First-principles data

crystal & space group & case & method & remark & result & experimental value \\
\hline
CaF$_{6}$Mg$_{2}$ & C2/m, monoclinic & - & r2SCAN & - & LTC in the direction of easiest heat flow at room temperature from the phonon Boltzmann equation at the r2SCAN level 6.56 W/m·K & - \\
As$_{4}$Si$_{3}$ & I$\bar{4}$2m, tetragonal & - & a fit to the RPA's screening (on r2SCAN's bands) & - & reciprocal screening length 1.24 Å⁻¹ & - \\
Co2Se2ICl & Pmm2 & - & r2SCAN+rVV10 & - & ρ 5.66 g/cm³; energy relative to the most stable decomposition products 107 meV atom⁻¹; E$_{coh}$ 3.43 eV per atom & - \\
HgMg$_{3}$Se$_{4}$ & P$\bar{4}$3m, cubic & gap: HSE06, wavelength: 589, thickness: 500 & r2SCAN+rVV10 with independent particles and HSE06's gap, where absorption reaches 1 per μm & - & E(α = 1 μm⁻¹) 2.35 eV & - \\
Sc4Sb3S & Cmmm & - & r2SCAN+rVV10 & - & heat of formation -1.33 eV per atom & - \\
C$_{14}$Cl$_{2}$F$_{8}$ & P2$_{1}$/c, monoclinic & - & r2SCAN+D4 & - & volume per atom 12.3 Å³/atom & volume = 12.67 Å³/atom (193 K, diffraction) \\
SeTe & P1, triclinic & (010) face & r2SCAN+rVV10 & - & E$_{surf}$ 0.22 J/m2 & - \\
Cu$_{4}$GaTb & Cmmm, orthorhombic & - & r2SCAN & 4f moments left out & net magnetic moment μ 0.00 μ_B/atom & - \\
Ca$_{4}$O$_{19}$Ru$_{6}$ & I23, cubic & no spin & r2SCAN & - & computed band gap E$_{g}$ 0.00 eV & - \\
chalcopyrite As$_{2}$MgSn & I$\bar{4}$2d, tetragonal & temperature: 300, grain: 20, mass of: As, mass: 121.8 & Boltzmann equation in r2SCAN+rVV10, with As's mass set to 121.8 & - & average lattice thermal conductivity at room temperature for a grain size of 20 nm (BTE, r2SCAN, atomic mass of one element modified) 2.11 W/m·K & - \\
AsSc$_{5}$Se$_{5}$ & C2/m, monoclinic & - & r2SCAN & - & bulk resistivity at room temperature 28.3 μΩ·cm & - \\
Er2FeGe4 & Amm2 & (001) surface & r2SCAN+rVV10 & - & E$_{surf}$ 1.40 J/m2 & - \\
YCu4P2 & P42/mnm & - & r2SCAN & - & incompressibility 132 GPa & - \\
Cd$_{2}$P$_{4}$PbSi & I$\bar{4}$, tetragonal & - & an optimally tuned hybrid (PBE-based, with a spin-orbit correction) & - & computed band gap indirectness (E$_{dir}$ − E$_{g}$) from the optimally tuned hybrid 0.00 eV & - \\
CaGaN & P4/nmm, tetragonal & - & r2SCAN & - & r2SCAN resistivity of a square wire of width 8 nm at room temperature, including any spin-orbit correction 21.1 μΩ·cm; r2SCAN Drude scattering time τ of electrons at room temperature, including any SOC correction 19.5 fs; ρ$_{ph}$(77 K) from Ziman's formula (r2SCAN, with any SOC correction) 2.31 μΩ·cm; unscreened plasma frequency (r2SCAN, spin-orbit corrected where applicable) 4.22 eV; phonon-limited (1/ρ)(dρ/dT) at room temperature 0.377 % per K; resistivity anisotropy ρ$_{max}$/ρ$_{min}$ (r2SCAN, with any spin-orbit correction) 8.90 & - \\
InSiS3 & R-3 & - & r2SCAN & - & net magnetic moment μ 0.00 μ_B/atom & - \\
β-wolfram & - & (310) face & r2SCAN & - & E$_{surf}$ 3.73 J/m2 & W (Im-3m): mean surface energy = 2.8 J/m² (crystal-vapor) \\
Ga$_{2}$GeSe & I$\bar{4}$2d, tetragonal & (101) face & r2SCAN & may be polar & E$_{surf}$ 0.77 J/m2 & - \\
CdHg$_{2}$MgTe$_{4}$ & I$\bar{4}$2m, tetragonal & - & r2SCAN+rVV10 & - & LTC in the direction of easiest heat flow at room temperature from the phonon Boltzmann equation at the r2SCAN level 0.74 W/m·K; Δκ$_{L}$/κ$_{L}$ from natural to isotopically pure composition (r2SCAN+vdW, 300 K) 0.45 % & - \\
magnesium aluminium oxide spinel & - & temperature: 300, mass of: Mg, mass: 65.4 & Boltzmann equation in the hybrid HSE06, with Mg's mass set to 65.4 & - & wave-like tunneling fraction of κ$_{L}$ at room temperature from the HSE06 Boltzmann transport equation with one element's atomic mass altered 3.59 %; 4ph share of the total scattering rate of heat-carrying phonons at room temperature (HSE06 phonon BTE, mass substitution on one element) 2.1 %; median mean free path for heat conduction at room temperature from the phonon Boltzmann equation with HSE06 and a modified mass for one element 107.8 nm; κ$_{L}$ along a at room temperature (HSE06 BTE, one element's mass changed) 30.97 W/m·K; lattice thermal conductivity along the b axis at room temperature from the Boltzmann transport equation in HSE06 with the atomic mass of one element changed 30.97 W/m·K; HSE06 phonon thermal conductivity in the c direction at room temperature from the Boltzmann transport equation with the mass of one atomic species changed 30.97 W/m·K & - \\
ZnCr2O4 & Fd-3m & - & r2SCAN+U & - & computed direct gap E$_{g}$^dir 3.09 eV & - \\
LaMoN$_{3}$ & C2/c, monoclinic & - & r2SCAN & - & heat of formation -1.11 eV per atom & - \\
gallium(III) phosphate & I$\bar{4}$, tetragonal & - & PBEsol & - & heat of formation -2.18 eV per atom & GaPO4 (trigonal, P3121): formation enthalpy = -1413 kJ/mol \\
AgAl$_{2}$AsSe$_{2}$ & I$\bar{4}$m2, tetragonal & (001) face & r2SCAN+rVV10 & may be polar & E$_{surf}$ 1.18 J/m2 & - \\
CoGeNd & P4/nmm, tetragonal & - & r2SCAN+DMFT at 600 K with a fixed double counting & with mostly assumed scattering & DMFT power factor in the paramagnetic state at 600 K 0.0 μW/(cm K²) & - \\
Ga$_{2}$MgTe$_{4}$ & I$\bar{4}$, tetragonal & - & HSEsol & - & computed band gap E$_{g}$ 2.13 eV & - \\
AlCaO$_{5}$Ta & C2/c, monoclinic & (11$\bar{2}$) face & r2SCAN & - & E$_{surf}$ 1.21 J/m2 & - \\
Ag$_{2}$HgSe$_{4}$Si & I$\bar{4}$2m, tetragonal & - & r2SCAN & - & ρ 6.11 g/cm³; energy relative to the most stable decomposition products 15 meV atom⁻¹; E$_{coh}$ 2.94 eV per atom & - \\
SrZn4O5 & P3m1 & - & DD-r2SCANH with spin-orbit coupling & - & computed band gap E$_{g}$ 2.26 eV & - \\
LiSSb & P4/nmm, tetragonal & - & HSE06+D3 & - & computed band gap E$_{g}$ 0.00 eV & - \\
BaI$_{6}$In$_{2}$ & R3, rhombohedral & - & r2SCAN+rVV10 & - & net magnetic moment μ 0.00 μ_B/atom & - \\
BaCoO2 & P3121 & - & mBJ & - & computed difference between the lowest direct gap and the fundamental band gap in mBJ 0.00 eV & - \\